Computed values

TaMo3Se7Te [P3m1, no. 156], neutral Se-on-Mo antisite defect (Se_Mo) (site 2 of 3), supercell size: 36 atoms | r²SCAN+rVV10 | DOS near E_F (about ±0.4 eV): 0.308 states/eV per atom
BaSbAs [P21/m] | r²SCAN+SOC | DOS near E_F (about ±0.4 eV): 0.298 states/eV per atom
Bi2Pd [Pa-3, no. 205], substitutional Pb impurity at the Bi site (Pb_Bi), on 1 of 16 sublattice sites | DFT (r2SCAN) | DOS near E_F (about ±0.4 eV): 0.466 states/eV per atom
Zr2AuGe2 [P4/mbm, no. 127], substitutional Sc impurity at the Zr site (Sc_Zr), on 1 of 12 sublattice sites | OFR2 | DOS near E_F (about ±0.4 eV): 0.401 states/eV per atom
Mn3Fe2Pd2Ni3 [P4mm, no. 99] | BEEF-vdW | DOS near E_F (about ±0.4 eV): 0.784 states/eV per atom | spin polarisation near the Fermi level: -43.24 % | maximum atom-resolved spin moment: 3.567 μB
Mn2Fe10Pt2CoNi [Imm2, no. 44] | BEEF-vdW | DOS near E_F (about ±0.4 eV): 0.797 states/eV per atom | spin polarisation near the Fermi level: -39.75 % | maximum atom-resolved spin moment: 3.318 μB
CaPd4Ge2 [P42/mnm], Au substituting for Pd, 1 in 16 | DFT (PBEsol) | DOS near E_F (about ±0.4 eV): 0.458 states/eV per atom
GaB5P6 [P3m1] | GFN1-xTB (tight binding) | DOS near E_F (about ±0.4 eV): 0.061 states/eV per atom
Ti2FeIr2PdAl2 [P-4m2, no. 115], substitutional Ru impurity at the Ir site (Ru_Ir) (8-fold site), on 1 of 8 sublattice sites | DFT (r2SCAN) | DOS near E_F (about ±0.4 eV): 0.447 states/eV per atom | spin polarisation near the Fermi level: 25.81 % | net magnetic moment of the simulation cell (spin only): 2.396 μB | maximum atom-resolved spin moment: 1.430 μB
Ag8PdZnAl2 [I4mm, no. 107], dopants far apart | DFT (r2SCAN) | DOS near E_F (about ±0.4 eV): 0.294 states/eV per atom
La2FeIn8 [P4/mmm, no. 123], substitutional Y impurity at the La site (Y_La), on 1 of 8 sublattice sites | DFT (PBEsol) (remark: not the ground state) | DOS near E_F (about ±0.4 eV): 0.621 states/eV per atom | spin polarisation near the Fermi level: -31.19 % | net magnetic moment of the simulation cell (spin only): 5.202 μB | maximum atom-resolved spin moment: 1.605 μB
Ca2GaBi4 [I4/mmm, no. 139], neutral missing Ga atom (v_Ga), supercell size: 28 atoms | DFT (PBEsol) (remark: doubtful) | DOS near E_F (about ±0.4 eV): 0.452 states/eV per atom
Pt6PdSn [P4/mmm, no. 123], substitutional Si impurity at the Sn site (Si_Sn), on 1 of 4 sublattice sites | SG4 | DOS near E_F (about ±0.4 eV): 0.988 states/eV per atom
SrVO2H [P4/mmm, no. 123] | PBEsol+U | DOS near E_F (about ±0.4 eV): 0.047 states/eV per atom | spin polarisation near the Fermi level: 100 % | maximum atom-resolved spin moment: 1.837 μB [experiment: ordered moment 1.56 μB (for V)]
Nb2C (diniobium carbide) [P-3m1, no. 164], substitutional Sb impurity at the Nb site (Sb_Nb), on 1 of 18 sublattice sites | HISS | DOS near E_F (about ±0.4 eV): 0.239 states/eV per atom
RhAgAuZn3 [I4/mmm, no. 139] | AM05 | DOS near E_F (about ±0.4 eV): 0.265 states/eV per atom
Ta6VRu [I4/mmm, no. 139] | r²SCAN+rVV10 | DOS near E_F (about ±0.4 eV): 0.932 states/eV per atom
Y4ZnGa3 [Pmm2, no. 25], substitutional Si impurity at the Ga site (Si_Ga) (site 3 of 3), on 1 of 12 sublattice sites | vdW-DF2 | DOS near E_F (about ±0.4 eV): 0.978 states/eV per atom
L12 TaRh3 [Pm-3m], Al substituting for Rh, 8.33% Al | MS-PBEl | DOS near E_F (about ±0.4 eV): 0.459 states/eV per atom
Pt4NiPd3Au4Ga4 [I4mm, no. 107] | r²SCAN+rVV10 | DOS near E_F (about ±0.4 eV): 0.285 states/eV per atom
Ta3B4 [Immm, no. 71], substitutional Pb impurity at the Ta site (Pb_Ta) (7-fold site), on 1 of 15 sublattice sites | DFT (r2SCAN) | DOS near E_F (about ±0.4 eV): 0.268 states/eV per atom
NbTe2 [Cm] | DFT (LDA) | DOS near E_F (about ±0.4 eV): 0.770 states/eV per atom
La6SiP2S3 [C2/m, no. 12], neutral Si-on-P antisite defect (Si_P), supercell size: 36 atoms | hybrid DFT (HSE06) | DOS near E_F (about ±0.4 eV): 0.244 states/eV per atom
LiTcF6 [Fm-3m], neutral Li-on-Tc antisite, 32-atom cell | HISS+SOC (remark: doubtful: the average over energy may be far from the value at the Fermi level itself, and can even change the other way) | DOS near E_F (about ±0.4 eV): 0.550 states/eV per atom